Computed values

AlPO4 in P21, (001) surface, 9.0-Å-thick slab by DFT (PBE) -> mean nearest-neighbour (NN) spacing 1.578 Å, separation of the film's two opposite outermost atomic planes 7.313 Å, minimum nearest-neighbour distance 1.480 Å
VNbO4 in Imm2, (100) surface, 8.0 Å film by MACE-MPA-0 (machine-learned potential) -> surface energy 0.51 J/m²
FeSi-type PtAl, Pb_Al, substituted fraction x = 1/16 by DFT (PBEsol) -> cell length a 4.904 Å, avg. dopant–NN distance (7 neighbors) 2.748 Å, lattice volume change on a per-atom basis 2.466 %
PbCdHgSn2S5 in I4mm by PET-OMat-S (machine-learned potential) (remark: doubtful: the cells may differ in a second way, such as a distortion that only some of them made, so their differences needn't come from the stated change) -> mean atomic volume 24.2 Å3/atom
Hf2TiSiO8 in I-4m2 by HSE06 hybrid DFT -> computed VBM–CBM gap 5.55 eV
LiVF4 in I41/a by DFT (PBEsol) -> maximum spin magnetic moment on a single atom 1.583 Bohr magnetons
Ga3PAs2 in Imm2, (100) surface, 7.9-Å-thick slab by HSE06@PBE -> VBM depth below vacuum 5.47 eV
beta′-CuZn by DFT (PBE) -> density of states within about 0.2 eV of the Fermi energy 0.252 states/eV per atom, mean Fermi speed 13.40 10⁵ m/s
pyrite-type PdSb2 by optB88-vdW -> density of states within about 0.4 eV of the Fermi energy 0.335 states/eV per atom
Hf2ZrTiN4Br4 in Fmm2, 2D slab, number of layers: 2 by SCAN -> harmonic average of the effective mass of holes over crystal directions 0.390 m₀
SnO2 (tin oxide) in P63mc, 2D slab, number of layers: 3 by r²SCAN+D3(BJ) -> mean nearest-neighbour (NN) spacing 2.094 Å, thickness t measured between outermost atomic centres 10.80 Å, avg. interlayer spacing 4.413 Å
wurtzite InP, (10-10) surface, 7.3-Å-thick slab by DFT (PBE) -> computed VBM–CBM gap 1.17 eV; vs experiment: InP (P63mc): band gap 1.42 eV (nanostructure, 300 K, photoluminescence)